Within rev-vdW-DF2, sodium hydrogen difluoride in P63/mmc is found to have a volume of 14.3 A^3/atom. In the lab, NaHF2 (R-3m) shows a volume of 11.98 Å³/atom (diffraction).
Within r2SCAN+U, NaCuNiF6 in P42/m is found to have a net spin moment of 0.00 μB/atom.
Within r2SCAN+U, Sr3CaMnO5 in C2/m (remark: the magnetic order is undecided) is found to have a maximum local magnetic moment of 4.38 μB, a saturation magnetic polarisation Js of 0.00 T and a ferromagnetic stabilization energy relative to the lowest competing magnetic order of 0.0 meV per magnetic atom.
Na4Be2O(BO3)2 in C2 was studied in HSE06 hybrid DFT, where its calculated minimum vertical gap between the valence and conduction bands equals 5.69 eV.
disulfur dibromide in I-4 was studied in r2SCAN+D4, where its net spin moment equals 0.00 μB/atom.
Within HSE06 hybrid DFT, RbLi3SiO4 in P2 is found to have a calculated E_gap of 5.86 eV.
Within HSE06 hybrid DFT, Ca4PbO5 in C2/m is found to have a calculated minimum vertical gap between the valence and conduction bands of 3.55 eV.
Within HSE06+D3, Na4NbS2F3 in R3m is found to have a formation enthalpy of -2.33 eV atom⁻¹.
Within DFT (PBE), LiY3Mg3Al2 in P-62m is found to have a theoretical density of 3.08 g/cc, an atomization energy per atom of 3.09 eV atom⁻¹ and a total density of states (TDOS) at EF of 0.53 per eV per atom.
Within r2SCAN meta-GGA, ordered Cs0.5Na0.5Co2As2 in I4mm is found to have a theoretical density of 5.60 g/cc, an E_compound − E_competing phases of 25 meV per atom, an atomization energy per atom of 3.53 eV atom⁻¹ and a total density of states (TDOS) at EF of 0.36 per eV per atom.
Na2ZnS2 in Ibam was studied in r2SCAN meta-GGA, where its net spin moment equals 0.00 μB/atom.
W2ReB2C in Cmmm was studied in BEEF-vdW, where its volume equals 10.5 A^3/atom.
Within DFT (PBE), LaMnSbO in P4/nmm is found to have a theoretical density of 6.46 g/cc, an E_compound − E_competing phases of -14 meV per atom and an atomization energy per atom of 5.19 eV atom⁻¹.
Within r2SCAN meta-GGA, Ca3Ru2Ga2Si4 in Immm is found to have a theoretical density of 4.51 g/cc, an E_compound − E_competing phases of 16 meV per atom, an atomization energy per atom of 4.56 eV atom⁻¹ and a total density of states (TDOS) at EF of 0.38 per eV per atom.
Rb3HgF5 in P63/mcm was studied in r2SCAN+rVV10, where its theoretical density equals 5.38 g/cc, its E_compound − E_competing phases equals 53 meV per atom and its atomization energy per atom equals 3.34 eV atom⁻¹.
Within r2SCAN meta-GGA, Pa2NiSbP in P63/mmc is found to have a volume of 21.2 A^3/atom.